With HISS, we obtain for GdVO₄ (P4/nbm, no. 125) (-3% [110] uniaxial strain) a volume per atom of 12 Å³ per atom. As measured, unstrained GdVO4 (I41/amd) has a volume of 13.63 Å³/atom (diffraction).
Calculations on BeZnHgTe₃ (Cc, no. 9) with PBEsol yield a volume per atom of 28 Å³ per atom.
Calculations on CsGaS2 (C2) with PBEsol yield a volume per atom of 34 Å³ per atom. Experimentally, CsGaS2 (C2/c) has a volume of 30.83 Å³/atom (diffraction).
With PET-OMat-S (machine-learned potential), we obtain for La₂Ru₄ZnGe₃ (P4̄m2, no. 115) a ΔH_f of -0.5 eV per atom.
With PET-OMAD-S (machine-learned potential), we obtain for Rh4Bi4Se3S (R3) (+0.8% uniaxial strain along [11-20]) a lowest zone-centre optic mode frequency (negative when imaginary) of 71.27 1/cm.
Calculations on TaNb₂Ru₆Pt₃ (C2/m, no. 12) with MACE-MPA-0 (machine-learned potential) yield a bulk modulus of 290 GPa.
Calculations on ZrTa₂SiC₂ (P6₃mc, no. 186) with PBEsol (remark: without LO-TO splitting) yield an ω_max(Γ) of 653 1/cm.
With PBEsol, we obtain for HfZrGe₂O₈ (I4̄m2, no. 119) (-3% biaxial strain parallel to (100)) a volume per atom of 11 Å³ per atom.